r2SCAN meta-GGA predicts that a nanosheet of Ga3TeSeS has an ionization energy of 5.9 eV. r2SCAN meta-GGA predicts that VTiC2 (space group P-6m2) has a V/N of 11 Å³/atom. DFT (PBEsol) predicts that Zn2SSe (space group P3m1) (+1% biaxial strain in the (0001) plane) (remark: without LO-TO splitting) has an ω_max(Γ) of 299 cm^-1. DFT (PBE) predicts that ordered Ta0.5Nb0.5N (space group P-6) has a V/N of 12 Å³/atom. LAK gives Co2PdPtCu4 (space group P4mm) (at 15 GPa) a calculated Eg of 0.0 eV. DFT-LDA gives Al4Ge (space group R-3m) (remark: doubtful) a harmonic mean of the directional hole effective masses of 0.258 m_e. In experiments on AlAs (F-43m), the volume is 22.67 Å³/atom (diffraction). DFT-LDA predicts that WZ aluminum arsenide has a V/N of 23 Å³/atom. DFT (PBEsol) predicts that BaCaZr2O6 (space group Imm2) has a calculated minimum direct band gap of 3.651 eV. DFT (PBE) predicts that SbIn2P3 (space group P-6m2) (on the lattice of SbIn2As3) has a nearest-neighbor distance averaged over all atoms of 2.900 Å and an average of the 6 shortest interatomic distances from the P site of 2.916 Å. DFT (PBEsol) gives ordered Cd0.5Zn0.5S (space group Pm) a ΔHf of -0.7 eV/atom. HSE06@PBE gives Na2ZnSnO4 (space group C2221) (keeping the Na2ZnGeO4 lattice) a calculated minimum direct band gap of 3.598 eV. DFT (PBE) gives FePdAgIn (space group F-43m) (at 8 GPa) a calculated Eg of 0.0 eV.